Computed values

At the vdW-DF-cx level, CdHg4SSe4 (space group I-4m2) (remark: doubtful: it includes the strain energy of another functional's geometry) shows a formation energy of -0.3 eV atom⁻¹.
At the r2SCAN+rVV10 level, AlMo (space group Cm) (remark: doubtful: it includes the strain energy of another functional's geometry) shows a formation energy of -0.2 eV atom⁻¹.
At the rev-vdW-DF2 level, SnTeS<sub>4</sub> (space group P2/m) shows a formation energy of -0.3 eV atom⁻¹.
At the PBEsol level, Ni2In3 (space group P-3m1) shows a formation energy of -0.2 eV atom⁻¹. Experiment gives Ni2In3 (P-3m1) a formation enthalpy of -103.6 kJ/mol, or -0.2147 eV/atom (298.15 K, experimental value quoted from Schmid).